Task: estimate the MACE-MPA-0 (machine-learned potential) result for SrMgS₄ (No. 23).
Answer: ΔHf -1.05 eV atom⁻¹

Task: estimate the HISS+SOC result for IrSnTe (No. 14).
Answer: calculated E_gap 0.65 eV

Q: What does GFN1-xTB (tight binding) give for GeSi5N8 (F-43m) (-1.6% uniaxial strain along [111])?
A: The calculated lowest direct bandgap is 3.720 eV.

Task: estimate the DFT (r2SCAN) result for GeNbSi₂C₃Sn (No. 8) (in the unit cell of GePbSi₂C₃Sn).
Answer: average nearest-neighbor distance ⟨dNN⟩ 2.078 Å and avg. NN distance at the Nb site (4 neighbors) 2.242 Å

Q: What does mBEEF give for CaSnTe₂ (No. 166)?
A: The volume per atom is 33.1 Å^3/atom.

Q: What does DSH+SOC give for PbCdSn₂Se₄ (No. 12) ((010) plane strained biaxially by +3%, remaining dimensions unchanged)?
A: The calculated lowest direct bandgap is 0.935 eV.

Q: What does hybrid DFT (HSE06) give for TaP₂ (No. 191)?
A: The volume per atom is 14.4 Å^3/atom.

Q: What does hybrid DFT (HSE06) give for ordered Si₀.₅Ge₀.₁₂₅Sn₀.₃₇₅ (No. 3)?
A: The lowest zone-center optical phonon frequency (negative if imaginary) is 61.47 cm-1.

Q: What does r²SCAN+D3(BJ) give for LuHI (R-3m) (remark: without LO-TO splitting)?
A: The ω_max(Γ) is 1190 cm-1.

Task: estimate the hybrid DFT (HSE06) result for CoSe₂ (No. 58) (in the unit cell of CoTe₂).
Answer: net magnetization 0.33 Bohr magnetons per atom

Task: estimate the PET-MAD-S 1.6 (machine-learned potential) result for Cd3Zn3SeTe5 (P3m1) (at 1.5 GPa).
Answer: volume per atom 29.8 Å^3/atom

Task: estimate the SCAN result for ordered In₀.₅Ga₀.₅N (No. 160).
Answer: calculated E_gap 0.44 eV
When In0.5Ga0.5N (alloy, wurtzite, P63mc) is measured, the band gap is 1.75 eV (film, 295 K, optical absorption).

Q: What does DFT (r2SCAN) give for Ti₄CuGaC₂ (No. 187)?
A: The volume per atom is 13.3 Å^3/atom.

Q: What does MACE-MPA-0 (machine-learned potential) give for CaSeO₄ (No. 82) (remark: doubtful: it relaxed to a cell whose proportions differ from the given one's by over 8%)?
A: The Voigt–Reuss–Hill shear modulus is 2.74 GPa, the Young's modulus (Voigt–Reuss–Hill average) is 7.62 GPa, the elastic stiffness coefficient c11 is 17.10 GPa, the elastic stiffness coefficient c12 is 5.60 GPa, the elastic stiffness coefficient c13 is 10.59 GPa and the elastic stiffness coefficient c33 is 20.74 GPa.

Q: What does DFT (PBEsol) give for AlGaNP (No. 1) (uniaxial strain ∥ [100]: +0.75%)?
A: The volume per atom is 15.2 Å^3/atom.

Task: estimate the DFT (r2SCAN) result for Sr₃MgO (No. 221).
Answer: D_calc 3.369 g/cm³, average nearest-neighbor distance ⟨dNN⟩ 2.873 Å, lattice constant a 5.306 Å and average distance d_avg from Sr to the 2 nearest atoms 2.653 Å

Task: estimate the PBEsol+D3(BJ) result for SrCu₂O₃ (No. 59) (remark: doubtful: it includes the strain energy of another functional's geometry).
Answer: ΔHf -1.41 eV atom⁻¹

Task: estimate the DFT (PBEsol) result for ordered Cs₀.₅Rb₀.₅CdSb (No. 99) (remark: without LO-TO splitting).
Answer: ω_max(Γ) 140 cm-1

Task: estimate the DFT (r2SCAN) result for EuFeGe₃ (No. 107).
Answer: B0 74 GPa

Q: What does DFT (PBEsol) give for Al₄PN₂Sb (No. 115) (remark: without LO-TO splitting)?
A: The ω_max(Γ) is 656 cm-1.

Task: estimate the DFT (r2SCAN) result for ordered Mg₀.₅Zn₁.₅GeO₄ (No. 8).
Answer: calculated E_gap 2.45 eV

Q: What does DFT (r2SCAN) give for MgLa₂GeO₆ (No. 148) (+3% strain along [11-20], no Poisson relaxation)?
A: The calculated E_gap is 4.74 eV.

Q: What does DFT (LDA) give for SrCdO₂ (No. 152)?
A: The volume per atom is 17.0 Å^3/atom.

Task: estimate the DFT (PBEsol) result for ordered Cd₀.₅Hg₀.₅S₀.₂₅Te₀.₇₅ (No. 160).
Answer: ΔHf -0.25 eV atom⁻¹